Simulation summary

Formula & Symmetry & System & Method & Remark & Result & measured \\
\hline
Ba2 O6 Ti1 Zr1 & P4/mmm & -1% uniaxial strain along [001] & PBEsol & doubtful & directionally averaged hole effective mass (harmonic mean) 1.270 m0 & - \\
AlTaO₄ (aluminum tantalate) & I4₁/a & - & LDA & - & calculated smallest valence-to-conduction band gap at the same k-point 3.473 eV & - \\
C2 Si1 Ti1 & P3m1 & -3% uniaxial strain along [0001], other dimensions held & PBE & - & static dielectric constant 19.1 & - \\
O6 Sr2 Ti1 Zr1 & I4/m & at 6 GPa & PBEsol & - & cell length a 5.547 angstrom; cell length c 8.021 angstrom; volumetric mass density 5.522 g/cm³; mean distance to the closest neighbouring atom 2.075 angstrom; minimum distance from Sr to its nearest neighbors 2.550 angstrom; maximum first-shell bond length around strontium 3.089 angstrom & - \\
1T-niobium diselenide & P3̄m1 & -1% biaxial strain in the (0001) plane & PBE+D3(BJ) & - & wavenumber of the lowest-lying optical phonon at the Brillouin zone centre (negative if imaginary) 150.7 cm⁻¹ & - \\
Pt (platinum) & - & - & PBEsol & - & C44 76.92 GPa; Poisson's ratio (Voigt–Reuss–Hill average) 0.395; longitudinal wave speed cL in a polycrystal 4.198 km/s; transverse elastic wave velocity in the polycrystal 1.752 km/s; Debye temperature from elastic constants 239.4 K & C44 = 76 GPa (fcc), Poisson's ratio = 0.39, longitudinal speed of sound = 4.08 km/s (polycrystal), transverse speed of sound = 1690 m/s, or 1.69 km/s (fcc), Debye temperature = 230 K (approximate value) \\
N1 Ta1 Ti1 & P4/nmm & - & PBE & - & cell length a 3.079 angstrom; cell length c 8.070 angstrom; volumetric mass density 10.54 g/cm³; mean distance to the closest neighbouring atom 2.218 angstrom; minimum distance from Ti to its nearest neighbors 2.251 angstrom; maximum first-shell bond length around titanium 2.251 angstrom & - \\
Ge4 Ni2 Pd1 Ru1 & Pm & - & MACE-MPA-0 (machine-learned potential) & - & mean atomic volume 14.9 Å3/atom & - \\
KMgYN2 & P-4m2 & - & MACE-MPA-0 (machine-learned potential) & - & formation energy per atom -0.62 eV atom⁻¹ & - \\
TaC (tantalum carbide) & P6₃/mmc & started as wurtzite & MACE-MPA-0 (machine-learned potential) & - & Hill shear modulus 67.85 GPa; Young's modulus E in the Hill approximation 188.5 GPa; energy relative to the rock-salt phase 181.1 meV per atom & TaC (Fm-3m): shear modulus = 216 GPa (room-temperature experiment of Brown et al. 1966), Young's modulus = 560 GPa \\
CsMnTlO3 & Cmcm & - & PBE+U & - & cell length a 5.961 angstrom; b-axis lattice constant 14.92 angstrom; cell length c 5.507 angstrom & - \\
CuAu-ordered Ga₂SbAs & - & +0.75% biaxial strain in the (100) plane & r2SCAN & - & E_strain 1.224 meV per atom; avg. in-plane stress (+ = tension) 1.005 GPa & - \\